Calculated properties

formula; symmetry; case; method; remark; result; expt.
lanthanum(III) oxide; R-3c, No. 167; S substituting for O, 1/18 substitution; PBEsol+D3(BJ); -; "theoretical largest spacing between adjacent energy levels near the Fermi level 3.524 eV; theoretical energy gap between occupied and unoccupied states 3.524 eV"; undoped La2O3 (P-3m1): band gap = 6.0 eV
Ga7PAs5Sb; P1, No. 1; -; MN15-L; -; "theoretical largest spacing between adjacent energy levels near the Fermi level 1.236 eV; theoretical energy gap between occupied and unoccupied states 1.236 eV"; -
lanthanum titanium trioxide (001) surface; C2/m, No. 12; 11.7 Å thick layer; MACE-MPA-0 (machine-learned potential); -; surface energy γ 0.9 J m⁻²; -
Ti2TaMo6 (001) surface; C2/m, No. 12; 8.2 Å thick layer; PBEsol; -; electron work function 3.8 eV; -
Zn3S2Te; Imm2; (010) surface, 11.9 Å film; Stillinger-Weber (force field); -; surface energy γ 1.1 J m⁻²; -
lead tetroxide (100) surface; Pbam, No. 55; 17.0 Å thick layer; r2SCAN; -; surface energy γ 0.3 J m⁻²; -
ZrRhAs; Pnma, No. 62; -; PBEsol; doubtful: the average over energy may be far from the value at the Fermi level itself, and can even change the other way; near-Fermi-level density of states (DOS, window half-width ≈ 0.4 eV) 0.303 states/eV per atom; -
GaAl3B4CN7; P1, No. 1; intermediate defect pair; HSE06; doubtful: it includes the strain energy of another functional's geometry; pair binding energy (negative = bound) -4.535 eV; -
SrMoN3; P1, No. 1; Ge substituting for N (site 4 of 6), 1/18 substitution; HSE06; doubtful: it includes the strain energy of another functional's geometry; substitution energy 4.6 eV; -
PtPdNi6; P4/mmm, No. 123; Mn substituting for Pd, 1/4 substitution; r2SCAN; -; "cell length a 3.615 Å; c 7.216 Å; average bond length at the dopant site (12 nearest neighbors) 2.530 Å; relative change in volume per atom -0.252 %"; -
LaIrSb; P-62m, No. 189; -; PBEsol; -; softest optical mode frequency at q = 0 (negative if unstable) 59.62 cm^-1; -
rock-salt SrS; Fm-3m; -; r2SCAN; -; V/N 28 Å^3/atom; volume = 27.14 Å³/atom (diffraction)
La2AgCu; P4/mmm, No. 123; -; r2SCAN; -; V/N 26 Å^3/atom; -
β-RhBi2 (010) surface; -; 12.8 Å thick layer; HSE06; doubtful: it includes the strain energy of another functional's geometry; surface energy γ 0.8 J m⁻²; -
Sr2Ga3Al5; C222; Zn substituting for Al (site 2 of 4), 1 in 15; BEEF-vdW; -; near-Fermi-level density of states (DOS, window half-width ≈ 0.4 eV) 0.261 states/eV per atom; -
Sn2GeSi3N8; Cm; C substituting for N (site 1 of 6), 1 in 16; r2SCAN; -; "cell length a 10.16 Å; unit-cell parameter b 5.847 Å; c 5.934 Å; average bond length at the dopant site (4 nearest neighbors) 2.020 Å; relative change in volume per atom 0.846 %"; -
gamma′-TaCo3; -; Ag substituting for Co, 1/24 substitution; r2SCAN; -; near-Fermi-level density of states (DOS, window half-width ≈ 0.4 eV) 0.808 states/eV per atom; -
CuAl7; P4/mmm, No. 123; Mn substituting for Cu, 1/8 substitution; PET-OMat-S (machine-learned potential); -; substitution energy -0.4 eV; -
In3Se4 (010) surface; C2/m, No. 12; 9.9 Å thick layer; LDA; doubtful: it includes the strain energy of another functional's geometry; surface energy γ 0.6 J m⁻²; -
MgZrSb; P4/nmm; (100) surface, 10.8 Å film; SOGGA; -; near-Fermi-level density of states (DOS, window half-width ≈ 0.2 eV) 0.512 states/eV per atom; -
Cr2GaN; R3m, No. 160; -; HSEsol; doubtful: differences from other cells or methods may come from unequal k-meshes, smearings or other settings; largest local magnetic moment (spin contribution) 2.285 Bohr magnetons; Cr2GaN (P63/mmc): ordered moment = 1.56 μB (for Cr, 6 K, neutron powder diffraction)
AgNCO; P2_1/m, No. 11; Se substituting for Ag, 1/8 substitution; vdW-DF-cx; -; "net spin magnetic moment per cell 1 Bohr magnetons; largest local magnetic moment (spin contribution) 0.499 Bohr magnetons"; -
In2Al4P5As; P3m1, No. 156; -; LDA; -; "C13 42.78 GPa; C33 163.4 GPa; C44 32.36 GPa; ν_H 0.287; Vickers hardness (empirical model) 6.020 GPa"; -
Ga3Bi; P63/mmc; -; r2SCAN; doubtful: it relaxed to a cell whose proportions differ from the given one's by over 8%; near-Fermi-level density of states (DOS, window half-width ≈ 0.2 eV) 0.384 states/eV per atom; -
post-perovskite magnesium metagermanate; -; Fe substituting for Ge, 25% Fe substitution; PBEsol; -; "net spin magnetic moment per cell 2 Bohr magnetons; largest local magnetic moment (spin contribution) 1.592 Bohr magnetons"; -
Ta4Al2CN; P-3m1; -; SevenNet-0 (machine-learned potential); -; "C44 61.93 GPa; ν_H 0.372; longitudinal sound velocity v_l (polycrystalline) 5.016 km s⁻¹; v_t (polycrystal) 2.262 km s⁻¹; Debye temperature Θ_D from the average sound velocity 312.8 K"; -
Fe7Ni; P4/mmm; Cu substituting for Ni, 1 in 4; PBEsol; doubtful; "cell length a 4.888 Å; c 3.455 Å; average bond length at the dopant site (12 nearest neighbors) 2.461 Å; relative change in volume per atom 0.488 %"; -
Cs2CdAsH (010) surface; P2_1/m, No. 11; 4.5 Å thick layer; HSE06; -; theoretical direct gap E_g,dir 1.811 eV; -
BeCd3Te4 (100) surface; I-42m, No. 121; 6.3 Å thick layer; HSEsol; -; ionisation energy 5.6 eV; -
Sr6RhSb2 (10-10) surface; P-62m, No. 189; 15.0 Å thick layer; r2SCAN+SOC; -; electron work function 2.4 eV; -
Gd2Pd2In; P4/mbm, No. 127; -; PBEsol; -; "cell length a 7.642 Å; c 3.718 Å; ρ_calc 9.820 g cm⁻³; mean distance to the closest neighbouring atom 2.843 Å; minimum interatomic distance 2.770 Å"; -
CoAgAl2; I-4m2, No. 119; Ni substituting for Co, 1/9 substitution; PBEsol; -; near-Fermi-level density of states (DOS, window half-width ≈ 0.4 eV) 0.428 states/eV per atom; -